First-principles data

Crystal	Symmetry	Case	Functional	Remark	Result	experimental value
PbAg2SiS3Se	P1	-	HISS	-	bulk modulus B0 37 GPa	-
BaHfP2O8	C2/m	-0.75% uniaxial strain along [001]	hybrid DFT (HSE06)	-	calculated bandgap 6.8 eV	-
HfCu2Si2	I4/mmm	-	MS0	-	average DOS within approximately ±0.2 eV of the Fermi level 0.236 states/eV per atom	-
MgCN2	R-3m	+2% biaxial strain in the (11-20) plane	DFT (r2SCAN)	-	lowest zone-center optical phonon frequency (negative if imaginary) 241.6 cm⁻¹; lattice contribution to the thermal conductivity normal to the c axis at 300 K 19.14 W m⁻¹ K⁻¹	-
KGdPo2	P63/mmc	-	DFT (PBEsol)	-	heat of formation -1.1 eV per atom	-
HfZr3Ni2	P4mm	-	DFT (r2SCAN)	-	heat of formation -0.3 eV per atom	-
BSi2Sb	I-42d	-	r²SCAN+rVV10	doubtful: it includes the strain energy of another functional's geometry	heat of formation 0.1 eV per atom	-
In2GaAlSb2P2	P1	-	WC	doubtful: it includes the strain energy of another functional's geometry	heat of formation -0.2 eV per atom	-
LaSc4	I4/mmm	-1.2% strain applied along the [001] axis	SevenNet-l3i5 (machine-learned potential)	-	strain-induced change in total energy 0.499 meV/atom; uniaxial stress (+ tensile, − compressive) -0.495 GPa	-
MoB3 (molybdenum triboride)	R-3m	-	optB88-vdW	-	average DOS within approximately ±0.2 eV of the Fermi level 0.124 states/eV per atom	-
Co3NiCu2In2	Fmmm	-	PET-OMat-S (machine-learned potential)	-	elastic Debye temperature θD 340.3 K	-
Cs2ThBr2Cl3I	Fmm2	-	DFT (r2SCAN)	-	heat of formation -2.3 eV per atom	-
RbCuS	P63/mmc	-	vdW-DF2	-	isotropic shear modulus μ (Hill approximation) 21.56 GPa; E_VRH 53.56 GPa; elastic stiffness constant C11 78.77 GPa; elastic stiffness constant C12 25.60 GPa; elastic stiffness constant C13 14.57 GPa	-
WPtNi	I4mm	-	vdW-DF3-opt1	-	average DOS within approximately ±0.2 eV of the Fermi level 0.880 states/eV per atom; average Fermi velocity 3.716 10⁵ m/s	-
MgScPdIn	F-43m	-	rSCAN	-	average DOS within approximately ±0.2 eV of the Fermi level 0.492 states/eV per atom; average Fermi velocity 6.193 10⁵ m/s	-
Cu (copper)	Fm-3m	-	AM05	-	atomic volume 11 Å³ per atom	volume 11.81 Å³/atom (diffraction)
Ta2MoN3	R32	+2% strain applied along the [0001] axis	HISS	-	average DOS within approximately ±0.2 eV of the Fermi level 0.319 states/eV per atom; strain-induced change in total energy 10.16 meV/atom; uniaxial stress (+ tensile, − compressive) 15.41 GPa	-
NbRh2Hg	I4/mmm	+2% biaxial strain parallel to (001)	DFT-LDA	-	atomic volume 16 Å³ per atom	-
NaCN	Pnma	-	GW (G₀W₀@HSE06)	-	calculated bandgap 10.6 eV	-
MnIn2	P4/mmm	-	hybrid DFT (HSE06)	-	average DOS within approximately ±0.2 eV of the Fermi level 0.412 states/eV per atom; spin polarization near the Fermi level -16.33 %; largest local magnetic moment (spin contribution) 4.208 μ_B	-
MoW3O12	P1	-	DFT (r2SCAN)	-	aggregate compressional wave velocity VP 3.981 km s⁻¹; transverse wave speed cT in a polycrystalline solid 2.610 km s⁻¹; elastic Debye temperature θD 359.9 K	-
TaWS3Te	P3m1	-	r²SCAN+rVV10	-	heat of formation -0.9 eV per atom	-
HgGa4P4Se	R3m	+1.5% biaxial strain parallel to (0001)	MS0	doubtful: the differences between the cells may be largely numerical noise or rounding	strain-induced change in total energy 7.085 meV/atom	-
ZrGeSb	P4/nmm	+2% uniaxial strain along [001], other dimensions held	SevenNet-l3i5 (machine-learned potential)	-	lowest zone-center optical phonon frequency (negative if imaginary) 46.63 cm⁻¹	-
Pd2In3	P-3m1	-1.2% strain applied along the [0001] axis	hybrid DFT (HSE06)	-	calculated bandgap 0.0 eV	-
Ba3PbZr2O9	P-3m1	-	MACE-MPA-0 (machine-learned potential)	without LO-TO splitting	highest Γ-point phonon frequency 725 cm⁻¹	-
GaIn3As4	P-3m1	[1-100], [0001] shear strain component = +1.5%	DFT (r2SCAN)	-	lowest zone-center optical phonon frequency (negative if imaginary) 36.64 cm⁻¹	-
Zr2CS (zirconium carbosulfide)	R3m	-	PET-OMat-S (machine-learned potential)	without LO-TO splitting	highest Γ-point phonon frequency 571 cm⁻¹	-
KRbCdFCl3	Imm2	-	r²SCAN+D3(BJ)	-	harmonic mean of the directional hole effective masses 1.122 m_0; highest zone-center phonon frequency of the computed cell 415.2 cm⁻¹	-
AgAuGa2Se4	I-4	-	PET-OMAD-S (machine-learned potential)	-	heat of formation -0.3 eV per atom	-
Pd4AlGa3	Im-3m	-	hybrid DFT (HSE06)	-	transverse wave speed cT in a polycrystalline solid 2.103 km s⁻¹; elastic Debye temperature θD 289.9 K	-
V3Pd2	I4/mmm	-	DFT (r2SCAN)	-	intrinsic resistivity at 300 K 22 uOhm cm	-